Computed values

According to MACE-MPA-0 (machine-learned potential), Sn2MgP2 (Cmc2_1, no. 36) has a cell volume per atom of 25.4 A^3/atom.
According to AM05, Au2BaP4 (I4/mmm, no. 139) has a cell volume per atom of 21.2 A^3/atom. As measured, Au2BaP4 (Fddd) has a volume of 22.54 Å³/atom (293 K, diffraction).
According to HISS, Cd3S2Se (Imm2, no. 44) has a cell volume per atom of 26.1 A^3/atom.
At the GFN1-xTB (tight binding) level, rock-salt TiC (Fm-3m) (+1% uniaxial strain along [111]) shows a cell volume per atom of 9.8 A^3/atom. Experiment gives unstrained TiC (Fm-3m) a volume of 10.13 Å³/atom (diffraction).
According to r2SCAN meta-GGA, Cu4NiIr (P4/mmm, no. 123) has a cell volume per atom of 11.8 A^3/atom.
At the HSE06 hybrid DFT level, zinc-blende MnN shows a cell volume per atom of 9.4 A^3/atom.
According to AFQMC, zinc-blende CdTe has a cell volume per atom of 34.4 A^3/atom. Experiment gives it a volume of 34.01 Å³/atom (diffraction).
According to PET-MAD-S 1.6 (machine-learned potential), In3GaBi4 (P-43m) has a cell volume per atom of 36.8 A^3/atom.
According to HSE06 hybrid DFT, CrB-type YGe (Cmcm, no. 63) ((001) biaxial strain, ε = +1.6%) has a cell volume per atom of 23.2 A^3/atom.
At the HSE06 hybrid DFT level, RuPdNi2Si8 (P4/mmm) shows a cell volume per atom of 14.0 A^3/atom.
At the BEEF-vdW level, Ni2IrSr2 (Immm, no. 71) shows a cell volume per atom of 21.6 A^3/atom.
According to HSE06+D3, Te2P2Se (R-3m, no. 166) has a cell volume per atom of 23.6 A^3/atom.
At the r2SCAN+rVV10 level, Nb2RuNi (P4/mmm) shows a cell volume per atom of 14.8 A^3/atom.
According to vdW-DF-C09, Cd4STe3 (Pmn2_1, no. 31) has a cell volume per atom of 31.9 A^3/atom.
At the optPBE-vdW level, TiZr2HfO8 (P-42m, no. 111) shows a cell volume per atom of 11.1 A^3/atom.
At the r2SCAN meta-GGA level, Hg2Na2TeSe (C2/m, no. 12) shows a cell volume per atom of 31.1 A^3/atom.
At the mBEEF level, KCsTe (F-43m, no. 216) shows a cell volume per atom of 54.2 A^3/atom.
According to GGA-PBEsol, Al2PtRu3Ti2 (P4/mmm, no. 123) has a cell volume per atom of 13.9 A^3/atom.
At the r2SCAN+rVV10 level, Hf2SnS2Se4 (C2, no. 5) shows a cell volume per atom of 25.1 A^3/atom.
According to r2SCAN meta-GGA, Ca3Ba3SeS5 (Cm, no. 8) has a cell volume per atom of 28.4 A^3/atom.
At the EAM (force field) level, Mg3Zr2 (R-3m) (+2% biaxial strain in the (0001) plane) shows a cell volume per atom of 23.2 A^3/atom.
At the r2SCAN+D3(BJ) level, Zn2SeTe (P-4m2) (+1.5% uniaxial strain along [001]) shows a cell volume per atom of 25.3 A^3/atom.
According to GGA-PBEsol, Mn2AlGe (I4mm) has a cell volume per atom of 13.2 A^3/atom.
According to DFT-LDA, TaScP2 (P4/mmm, no. 123) has a cell volume per atom of 16.2 A^3/atom.